Computed values

PET-OMat-S (machine-learned potential) run on Li2Na2ZrS3Se (P1) finished: bulk modulus B = 12 GPa
GGA-PBEsol run on KMg4PAs2 (#123) finished: bulk modulus B = 29 GPa
PET-MAD-S 1.6+D3(BJ) (machine-learned potential) run on ordered Na0.2K0.4Rb0.4F (#12) finished: bulk modulus B = 34 GPa
PET-MAD-S 1.6 (machine-learned potential) run on TiAlTa2C4 (#10) finished: bulk modulus B = 271 GPa
PET-MAD-S 1.6 (machine-learned potential) run on BaCu2InSn (#119) finished: bulk modulus B = 53 GPa
AM05 run on SrMg5 (#191) finished: bulk modulus B = 31 GPa
MEAM (force field) run on Mn2Fe3 (#69) finished: bulk modulus B = 158 GPa; vs lab value: Mn2Fe3 (alloy, Fm-3m): bulk modulus = 123 GPa (293 K, ultrasonic pulse-echo overlap)
HISS run on MgAg5 (#216) finished: bulk modulus B = 72 GPa
GGA-PBEsol run on Y3TaSe7 (#63) finished: bulk modulus B = 70 GPa
GGA-PBEsol run on Ge5SSe3Te (R3m) finished: bulk modulus B = 49 GPa
PET-OMAD-S (machine-learned potential) run on Mg6Al2N (Fm-3m) finished: bulk modulus B = 53 GPa
GFN1-xTB (tight binding) run on InAl2P2As (#119) finished: bulk modulus B = 69 GPa
HSE run on CaNiPdSi2 (#119) finished: bulk modulus B = 112 GPa
HSE run on NbPd4 (#87) finished: bulk modulus B = 202 GPa
r²SCAN run on KBrCl2 (#166) finished: bulk modulus B = 15 GPa
PET-MAD-S 1.6 (machine-learned potential) run on CsHgInBr6 (P312) finished: bulk modulus B = 18 GPa